First-principles data

Task: estimate the r2SCAN result for Li2RuH6 in Immm.
Answer: volume per atom 7 Å³/atom

Q: What does r2SCAN give for KCd2Zn2P3 in R-3m, rhombohedral?
A: The volume per atom is 22 Å³/atom.

Task: estimate the r2SCAN+rVV10 result for CsCeCuI6 in C2.
Answer: volume per atom 45 Å³/atom

Task: estimate the r2SCAN+rVV10 result for SrSnSe2 in R-3m.
Answer: volume per atom 29 Å³/atom

Q: What does r2SCAN+U give for RbAgPuBr6 in P-31c, trigonal?
A: The volume per atom is 39 Å³/atom.

Q: What does r2SCAN give for FeCoPt2 in Pmm2?
A: The volume per atom is 14 Å³/atom.

Q: What does r2SCAN give for CeCd3 in Fm-3m, cubic?
A: The volume per atom is 24 Å³/atom.

Q: What does r2SCAN give for HoMn2 in Fd-3m, cubic?
A: The volume per atom is 20 Å³/atom.
Measurements on HoMn2 (Fd-3m) find a volume of 17.58 Å³/atom (diffraction).